Simulation summary

Crystal & Symmetry & System & Functional & Remark & Calculated band gap [eV] & experiment \\
\hline
FrPtCl$_{5}$F & No. 8 & - & r2SCAN meta-GGA & - & 0.0 & - \\
CuGeF6 & P-1 & - & sX-LDA & - & 7.6 & - \\
Pb$_{3}$ZnSTe$_{3}$ & No. 160 & - & PBE0 & doubtful: this method may have relaxed the cell to another structure than the given one & 1.2 & - \\
CdZnHg$_{2}$STe$_{3}$ & No. 38 & - & r2SCAN meta-GGA & - & 0.2 & - \\
SbTeS$_{2}$ & No. 1 & at the lattice parameters of AsTeS$_{2}$ & evGW@r2SCAN & - & 1.2 & - \\
ZrNb$_{2}$Si$_{2}$C$_{5}$ & No. 156 & - & HSE06 hybrid DFT & - & 0.0 & - \\
B1 magnesium oxide & - & [110] axis strained uniaxially by -0.8% & GW (G₀W₀@r2SCAN) & - & 7.8 & unstrained MgO (Fm-3m): band gap = 7.8 eV \\
TiTa$_{2}$Nb$_{3}$C$_{3}$ (titanium tantalum niobium carbide) & No. 146 & - & HSE06 hybrid DFT & - & 0.0 & - \\